Computed values

Within DFT-r2SCAN, perovskite YGaO3 in Pnma is found to have a cell length a of 5.535 Å, a cell parameter along the b axis of 7.545 Å and a length of lattice vector c of 5.256 Å.

Within DFT-r2SCAN, Na substituting for Ca in SrCaGe in F-43m (1 in 8) is found to have a cell length a of 7.419 Å, an average distance from the impurity site to the 4 nearest atoms of 3.287 Å and an atomic volume change ΔΩ/Ω<sub>0</sub> of -0.144 %.

TiAsSe<sub>4</sub> in P2/m was studied in r²SCAN+D3(BJ), where its cell length a equals 6.017 Å, its cell parameter along the b axis equals 3.505 Å, its length of lattice vector c equals 6.470 Å, its density equals 5.339 g/cm³, its average distance from each atom to its closest neighbor equals 2.558 Å and its average distance from As to its 6 nearest neighbors equals 2.603 Å.

CoTeMoO6 in P21212 was studied in r²SCAN+rVV10 (remark: not the ground state), where its cell length a equals 5.043 Å, its cell parameter along the b axis equals 5.211 Å, its length of lattice vector c equals 8.747 Å, its density equals 5.469 g/cm³, its average distance from each atom to its closest neighbor equals 1.849 Å and its mean interlayer d-spacing equals 8.746 Å. In experiments on it, a = 5.057 Å (single crystal, 293 K, single-crystal X-ray diffraction, on the paper's own axes).